Calculated properties

Calculations on ordered In0.8Al0.2As in I-4m2 (lattice fixed to that of In4AlP5) with LC-ωPBE yield a calculated lowest direct bandgap of 5.781 eV.

Calculations on CaSn2Sb (calcium tin antimonide) in P4/mmm ((001) in-plane biaxial strain of -4.5%, no out-of-plane cell relaxation) with DFT-PBEsol (remark: without LO-TO splitting) yield a highest optical phonon frequency at Γ of 221 1/cm.

Calculations on TiNbMoGa intermetallic in Cmm2 with DFT (LDA) yield a density of electronic states g(E) within roughly 0.4 eV on either side of the Fermi level of 0.547 states/eV per atom.

Calculations on SrCaCuGa in Amm2 with DFT (LDA) yield a density of electronic states g(E) within roughly 0.2 eV on either side of the Fermi level of 0.780 states/eV per atom and a Fermi velocity averaged over the Fermi surface of 3.922 10⁵ m/s.

With hybrid DFT (HSE06), we obtain for As2O2Se in I4/mmm (remark: doubtful: it includes the strain energy of another functional's geometry) a heat of formation of -0.4 eV/atom.

Calculations on AgF2 (silver fluoride) in P21/c with PET-OMat-S (machine-learned potential) (remark: without LO-TO splitting) yield a highest optical phonon frequency at Γ of 437 1/cm.

With GFN1-xTB (tight binding), we obtain for GaAlP2 in P-4m2 a volume per atom of 22 Å^3/atom.

With hybrid DFT (HSE06), we obtain for SnMgPAs in R3m (lattice fixed to that of CdSnPAs) a calculated bandgap energy of 0.3 eV.

Calculations on Y3SnC in Pm-3m with r2SCAN-L yield a volume per atom of 23 Å^3/atom.

Calculations on TiTaNbRh in F-43m (on the lattice of TiTaMoRh) with hybrid DFT (HSE06) yield a density of electronic states g(E) within roughly 0.2 eV on either side of the Fermi level of 0.794 states/eV per atom.

With SevenNet-0 (machine-learned potential), we obtain for WCo2 in Fd-3m a volume per atom of 12 Å^3/atom.

Calculations on ZnMg5S2Te4 in Cm with DFT (r2SCAN) yield a volume per atom of 29 Å^3/atom.

Calculations on MgCd2BeS4 (magnesium cadmium beryllium sulfide) in Pm with hybrid DFT (HSE06) yield a calculated lowest direct bandgap of 3.034 eV.

Calculations on cubic perovskite TaKO3 with hybrid DFT (HSE06) yield a volume per atom of 13 Å^3/atom. Experimentally, it has a volume of 12.69 Å³/atom (298 K, diffraction).

Calculations on LaAu2Cd in Fm-3m with HSE12s yield a density of electronic states g(E) within roughly 0.2 eV on either side of the Fermi level of 0.710 states/eV per atom and a Fermi velocity averaged over the Fermi surface of 6.327 10⁵ m/s.

Calculations on ordered Hg0.25Zn0.75Te in P-43m with DFT (r2SCAN) (remark: doubtful: two programs disagree under PBEsol) yield a mean clamped-ion dielectric constant of 8.971 and a mean long-wavelength refractive index of 2.995.

Calculations on MgBe2HgTe4 (magnesium beryllium mercury telluride) in P-42m with MACE-MPA-0 (machine-learned potential) yield a heat of formation of -0.4 eV/atom.

With hybrid DFT (HSE06), we obtain for CdPb4STe4 in R3m a heat of formation of -0.5 eV/atom.

Calculations on AlGa4P4As in Imm2 with DD-r2SCANH yield a calculated bandgap energy of 2.3 eV.

With DFT-PBEsol, we obtain for Co2ZnSi2 (cobalt zinc silicide) in P4/mbm a volume per atom of 11 Å^3/atom.

Calculations on Ni2PdSn intermetallic in Cmcm (lattice fixed to that of Ni2AuSn) with DFT (r2SCAN) yield a calculated bandgap energy of 0.0 eV.

Calculations on CaKCsBrI3 in Imm2 with HISS yield a volume per atom of 46 Å^3/atom.

Calculations on Ti2RuPtGa2 in P-6m2 with LDA (VWN) yield a density of electronic states g(E) within roughly 0.2 eV on either side of the Fermi level of 0.590 states/eV per atom.

With DFT (r2SCAN), we obtain for Hf2ZrMoSe8 in C2/m (remark: not the ground state; doubtful: it includes the strain energy of another functional's geometry) a heat of formation of -1.3 eV/atom.